Computed values

Formula, Space group, Case, Method, Remark, ω_max(Γ) [cm-1], observed
orthorhombic TiVSi2, Pmmm, -, LDA, without LO-TO splitting, 439, -
rhombohedral La5ScO9, R3, -, SevenNet-l3i5+D3(BJ) (machine-learned potential), without LO-TO splitting, 592, -
cubic MnPt, Pm-3m, -, r2SCAN, not the ground state; without LO-TO splitting, 204, -
orthorhombic TiSiO4, Pmma, -, PBE, without LO-TO splitting, 1128, -
tetragonal ordered Sc0.5Al0.5N, P4/mmm, "biaxial ε∥ = +1.6%, (100) plane", PBEsol, without LO-TO splitting, 595, -
tetragonal CrAsO4, I-4, same cell size and shape as AlAsO4, PBE, without LO-TO splitting, 736, -
B2 NiAl, Pm-3m, same cell size and shape as NiMn, SevenNet-0 (machine-learned potential), without LO-TO splitting, 199, -
CuAu-I-type GaSb0.5As0.5, -, -, PBEsol, without LO-TO splitting, 243, -
rhombohedral ZrTaC2, R-3m, -, PET-OMAD-S (machine-learned potential), without LO-TO splitting, 684, -
hexagonal TaB2, -, +3.38% shear deformation between [11-20] and [1-100], PBE, without LO-TO splitting, 831, -
tetragonal LuTiAl2O6, P4/mmm, -, SevenNet-0 (machine-learned potential), without LO-TO splitting, 914, -
orthorhombic AuCoSn8, C222, -, PET-OMat-S (machine-learned potential), without LO-TO splitting, 183, -
cubic MnRh2Sn, Fm-3m, same cell size and shape as MnRh2Ge, PBEsol, without LO-TO splitting, 266, -
tetragonal Fe2Pd3, I4/mmm, -, PET-OMat-S (machine-learned potential), without LO-TO splitting, 202, -
cubic PtIrSi, F-43m, -, PET-OMat-S (machine-learned potential), without LO-TO splitting, 350, -
tetragonal ordered Si0.5Ge0.25Sn0.25, P-4m2, uniaxially strained by -2% along [001], LDA, without LO-TO splitting, 377, -
rutile TiO2, P4_2/mnm, uniaxially strained by -1.6% along [001], PBE+D3(BJ)-ATM, without LO-TO splitting, 793, "unstrained TiO2 (rutile, P42/mnm): highest zone-centre phonon 826 cm⁻¹ (single crystal, B2g mode)"
rock-salt ZnS, Fm-3m, -, SCAN, doubtful; without LO-TO splitting, 143, ZnS (F-43m): highest zone-centre phonon 277 cm⁻¹ (Raman scattering at room temperature)
monoclinic ordered Mg0.75Hg0.25F2, C2/m, -, PBEsol, without LO-TO splitting, 494, -
Sr2ZrCAs4, C2/m, -, PET-MAD-S 1.6 (machine-learned potential), without LO-TO splitting, 246, -
hexagonal diamond Si, P63/mmc, +1.5% biaxial strain in the (0001) plane, PBEsol, without LO-TO splitting, 496, "unstrained Si (4-layer polytype, P63/mmc): highest zone-centre phonon 516 cm⁻¹ (powder, Raman at room temperature)"
cubic AuMn, Pm-3m, same cell size and shape as VMn, SevenNet-l3i5 (machine-learned potential), without LO-TO splitting, 326, -
trigonal W2MoReS8, P3m1, -, GFN1-xTB (tight binding), doubtful: it relaxed to a cell whose proportions differ from the given one's by over 8%; without LO-TO splitting, 442, -
stannite-type CuZn2GaS4, -, uniaxially strained by +1% along [001], PBEsol, without LO-TO splitting, 351, -
trigonal ordered Cd0.5Hg0.5S0.5Se0.5, P3m1, "biaxial ε∥ = -3%, (0001) plane", PET-OMAD-S (machine-learned potential), without LO-TO splitting, 266, -
cubic ordered Sn0.25Si0.75C, P-43m, uniaxially strained by +0.5% along [111], GFN1-xTB (tight binding), without LO-TO splitting, 724, -
NaCl, -, uniaxially strained by +1.5% along [111], PBEsol, without LO-TO splitting, 171, "NaCl (Fm-3m): highest zone-centre phonon 164 cm⁻¹ (film, far-infrared transmission)"
orthorhombic KLaZr2O6, Pmm2, -, MACE-MPA-0+D3(BJ) (machine-learned potential), without LO-TO splitting, 770, -
trigonal Sn3S2Te, P-3m1, same cell size and shape as Pb3S2Te, PET-MAD-S 1.6 (machine-learned potential), without LO-TO splitting, 165, -
NaLaTi2O6, P4/mmm, -, MACE-MPA-0+D3(BJ) (machine-learned potential), without LO-TO splitting, 805, -
orthorhombic tridymite (SiO2), C2221, +4.5% uniaxial strain along [010], PBEsol, without LO-TO splitting, 1234, unstrained SiO2 (P42/mnm): highest zone-centre phonon 966.2 cm⁻¹ (Raman)
SiGe11, P3m1, -, PET-OMAD-S (machine-learned potential), without LO-TO splitting, 379, -